Calculated properties

crystal	symmetry	system	method	remark	volume [Å³ per atom]	observed
Al₃As₂InP₂	Amm2	(3+3) SL	CHGNet 0.3.0 (machine-learned potential)	-	23	-
SnSi3	Pmn21	-	PBEsol	-	24	-
A15 trimolybdenum silicide	-	-	PET-OMat-S (machine-learned potential)	-	15	volume 14.58 Å³/atom (diffraction)
Mn2Ni2SeSTe2	P3m1	1 + 1 superlattice	PBE	doubtful	18	-
CoMnNiPt	P4mm	-	PBEsol	-	12	-
w-aluminium nitride	-	-	PBEsol	-	10	volume 10.43 Å³/atom (diffraction)
HfZrC2	C2/m	-	WC	-	13	-
AlGaP2	P-4m2	2 + 2 superlattice	PBEsol	-	20	-
CdHgS₂	P3m1	(3+3) SL	Stillinger-Weber (force field)	-	25	-
AlGaInP₃	Pc	(2+2) SL	PBEsol	-	22	-
hafnium(IV) silicate	P2₁/c	-	SevenNet-l3i5+D3(BJ) (machine-learned potential)	-	10	HfSiO4 (I41/amd): volume 10.73 Å³/atom (diffraction)
CoNiCu	P3m1	-	PET-OMat-S (machine-learned potential)	-	11	-
MoSe₄W	P6̄m2	-	PBE+D3(BJ)	-	20	-
Ag₂Cu₄NiPt	P4/mmm	(1+1) SL	SevenNet-0 (machine-learned potential)	-	14	-
Mg₂S₂SeTeZn₂	P1	(2+2) SL	PET-MAD-S 1.6 (machine-learned potential)	-	24	-
HfTiN2	C2/m	-	PBE	-	11	-